Calculated properties

According to PBE0@PBE, ordered Sn0.5Ge0.5F4 in C2/m, #12 (-1% [010] uniaxial strain) has a computed band-gap energy of 6.54 eV.
At the r²SCAN level, ordered PbGe0.5Si0.5 in C2/m, #12 (lattice parameters set to Sn2GeSi values) shows a N(E) within ~0.2 eV of EF of 0.176 states/eV per atom.
According to GGA-PBEsol, DyCeFe2Si2 in P4mm, #99 (+0.5% biaxial strain parallel to (001)) has an atomic volume of 17.3 Å^3/atom.
At the WC level, MgO in Fm-3m shows a computed band-gap energy of 5.01 eV. In experiments on it, the band gap is 7.8 eV (rock-salt, approximate).
At the PBE+D3(BJ) level, SnMgO2 in P4mm, #99 shows a lattice constant a of 3.865 Å, a c of 4.573 Å, a ρ_calc of 4.254 g/cm^3 and a mean NN distance of 2.056 Å.
According to PBE+D3(BJ), NaInBr4 in P3m1, #156 has an atomic volume of 27.6 Å^3/atom. Experimentally, NaInBr4 (P212121) has a volume of 32.80 Å³/atom (diffraction).
At the PET-MAD-S 1.6 (machine-learned potential) level, Sr3ZrHf2O9 in P4/mmm (-3% biaxial strain in the (001) plane) shows an energy relative to the unstrained structure of 34.35 meV/atom and a mean biaxial stress (tension positive) of -13.96 GPa.
According to GGA-PBEsol, O3-NaCoO2 in R-3m (+3% uniaxial strain along [1-100], other dimensions held) has a lowest optical phonon frequency at Γ (imaginary shown as negative) of 181.1 cm⁻¹.
According to GGA-PBE, PbSnSeTe in P4/mmm, #123 has a formation energy from the elements of -0.37 eV per atom.
At the GGA-PBEsol level, GeTiO4 in P-4m2, #115 shows an atomic volume of 9.7 Å^3/atom.
At the GGA-PBE level, CuSn4 in Ccce, #68 (-3% biaxial strain parallel to (010)) shows a lattice constant a of 6.217 Å, a b-axis lattice constant of 12.39 Å, a c of 6.204 Å, a ρ_calc of 7.481 g/cm^3, a mean NN distance of 2.782 Å and a shortest bond length from Sn to its first coordination sphere of 2.782 Å.
According to SevenNet-0 (machine-learned potential), CuPt-ordered Ga0.5Al0.5As has an atomic volume of 23.6 Å^3/atom.
At the GGA-PBE level, Co2Ni3CuAl6 in Cm (-1.5% uniaxial strain along [001]) shows a N(E) within ~0.4 eV of EF of 0.506 states/eV per atom, an energy relative to the unstrained structure of 1.837 meV/atom and a tension-positive uniaxial stress of -3.299 GPa.
According to DFT-LDA, trigonal Se in P3121 (remark: doubtful: it relaxed to a cell whose proportions differ from the given one's by over 8%) has a G_VRH of 25.25 GPa, an E_Hill of 62.37 GPa, a second-order elastic constant C11 of 52.64 GPa, a second-order elastic constant C12 of 15.34 GPa and a second-order elastic constant C13 of 36.71 GPa. Experimentally, Se (P3121) has a shear modulus of 9 GPa, a Young's modulus of 23.4 GPa (hexagonal, isotropic average from single-crystal elastic constants, ultrasonics), a C11 of 19.8 GPa (single crystal), a C12 of 7.3 GPa (trigonal, single crystal, 298 K) and a C13 of 25.2 GPa (trigonal, single crystal, 298 K).
According to r²SCAN+rVV10, PbSiS4 in P-4m2, #115 has a second-order elastic constant C13 of 14.99 GPa, a second-order elastic constant C33 of 28.00 GPa, a second-order elastic constant C44 of 11.09 GPa and a ν_VRH of 0.282.
At the MACE-MPA-0 (machine-learned potential) level, Co2GePd2Si5 in P4mm (remark: doubtful: it relaxed to a cell whose proportions differ from the given one's by over 8%) shows a formation energy from the elements of -0.19 eV per atom.
According to rSCAN, ordered Hf0.5Ti0.5O2 in Pmmm, #47 (+1.5% [010] uniaxial strain, lateral dimensions fixed) (remark: doubtful) has a CBM effective mass of 1.06 mₑ.
According to GGA-PBE, Ni2InSn in P4mm, #99 (at a pressure of 4 GPa) has a computed band-gap energy of 0.00 eV.
At the GGA-PBE level, Co3NiSiPb in P3m1, #156 shows a net magnetization of 0.40 μ_B/atom.
At the r²SCAN level, LuYIn4Ga2 in Pmm2, #25 (remark: doubtful: it includes the strain energy of another functional's geometry) shows a formation energy from the elements of -0.47 eV per atom.
According to PET-OMat-S (machine-learned potential), Zn3InAlO6 in R3m, #160 (at a pressure of 10 GPa) has an atomic volume of 11.6 Å^3/atom.
At the GGA-PBE level, ordered Ga0.5In0.5As0.5Sb0.5 in R3m, #160 shows an atomic volume of 30.1 Å^3/atom.
At the HSE level, argutite (GeO2) shows a computed band-gap energy of 3.57 eV. When it is measured, the band gap is 4.68 eV (rutile).
At the r²SCAN level, TiNb3Al2C2 in P3m1 shows a N(E) within ~0.2 eV of EF of 0.359 states/eV per atom.
At the GGA-PBE level, LiSbSeTe in P3m1, #156 (remark: without LO-TO splitting) shows an ω_max(Γ) of 253 cm⁻¹.
At the r²SCAN level, a sheet of PbSnO2 (-1.5% uniaxial strain along a shortest lattice vector) shows an energy relative to the unstrained structure of 0.060 meV/atom and a uniaxial stress as force per unit width (positive for tension) of -0.030 N/m.
At the PBEsol+D3(BJ) level, a two-dimensional crystal of Sb2SSeI2 (-1.5% in-plane biaxial strain) shows an ionization energy of 5.84 eV.
According to r²SCAN, β-quartz SiO2 (under biaxial strain of -2.4% in the (0001) plane, other dimensions fixed) (remark: doubtful) has a directional harmonic mean hole mass ⟨1/mh*⟩⁻¹ of 2.255 mₑ.
According to PBE+D3(BJ), ordered AlSe0.625S0.375 in P3m1, #156 (lattice parameters set to Ga8Se5S3 values) has a CBM effective mass of 0.49 mₑ.
According to GGA-PBEsol, fcc Al has a ρ_calc of 2.759 g/cm^3, a mean NN distance of 2.842 Å, a lattice constant a of 4.020 Å and an average distance from the Al site to its 12 nearest neighbors of 2.842 Å. When it is measured, the density is 2.7 g/cm³ (cubic, 293 K) and a = 4.049 Å (fcc, 293 K, 99.996% purity).
At the r²SCAN level, Ag2MgHgAs2S6 in P1 (+0.75% uniaxial strain along [100]) shows a computed band-gap energy of 1.78 eV.
At the GGA-PBE level, AlH2F in P4/mmm shows a formation energy from the elements of -1.15 eV per atom.